| Formula | Space group | Case | Theory | Remark | Result | experiment |
|---|---|---|---|---|---|---|
| Pt2SrGe2 | P4/nmm, no. 129 | - | r2SCAN+rVV10 | - | calculated energy gap 0.00 eV | - |
| BeLaI | P-3m1, no. 164 | - | GGA-PBE | - | crystal density 4.70 g/cm3; decomposition energy ΔEd (compound minus competing phases) 125 meV atom⁻¹; energy of cohesion 3.73 eV per atom; total density of states (TDOS) at EF 0.40 per eV per atom | - |
| Bi2SnFr2 | C2/m, no. 12 | - | r2SCAN+rVV10 | - | magnetic moment per atom 0.00 Bohr magnetons per atom | - |
| CuLi3S2 | P-4m2, no. 115 | temperature: 300, doping: 19 | a constant relaxation time in r2SCAN | - | Seebeck coefficient at 300 K and an electron concentration of 10¹⁹ cm⁻³ in the constant relaxation time approximation -231 uV/K; p-type Seebeck coefficient S (10¹⁹ cm⁻³, 300 K, CRTA) 413 uV/K | - |
| CrTlO3 | Pnma, no. 62 | - | r2SCAN+U | - | heat of formation -1.61 eV per atom | - |
| ZrOS | Pnma | - | r²SCAN | - | r2SCAN electronic dielectric constant 6.83 | - |
| MnTc3Zr2 | R-3m, no. 166 | - | r²SCAN | - | largest local moment 3.35 μ_B; saturation magnetic polarisation Js 0.39 T; unsigned degree of spin polarisation at EF 2 %; FM stabilisation energy against the most favourable competing order 35 meV per magnetic atom | - |
| ZrHg2Cl5 | I4/m, no. 87 | - | r2SCAN+D4, from the optical spectrum | - | Drude plasma frequency 2.35 eV | - |
| LiCd2InTe4 | I-42m | - | r2SCAN+rVV10 | - | volume per atom 33.6 A^3/atom | - |
| silver tetraiodomercurate | I-42m, no. 121 | - | TASK | - | calculated energy gap 2.04 eV | Ag2HgI4 (I-4): band gap = 2.45 eV (nanostructure, diffuse reflectance) |
| Ga3Ni3Ge4 | Im-3m, no. 229 | - | r²SCAN | - | magnetic moment per atom 0.00 Bohr magnetons per atom | - |
| Zn2SrSb2 | P-3m1, no. 164 | - | HSE | - | calculated minimum direct band gap 0.38 eV | band gap = 0.27 eV (polycrystal, thermal gap from the Seebeck maximum) |
| cesium lead bromide | P4/mbm, no. 127 | - | r2SCAN, of the electrons alone | - | n_max − n_min 0.072; refractive index 2.029 | - |
| fluorite-type strontium bromide | - | - | r²SCAN | - | magnetic moment per atom 0.00 Bohr magnetons per atom | - |
| Li2RuO3 | C2/m | - | r²SCAN | the magnetic order is undecided | largest local moment 1.19 μ_B; saturation magnetic polarisation Js 0.44 T; unsigned degree of spin polarisation at EF 100 %; FM stabilisation energy against the most favourable competing order 1 meV per magnetic atom | - |
| Tl4Na | I4/mmm, no. 139 | - | r²SCAN | - | volume per atom 33.0 A^3/atom | - |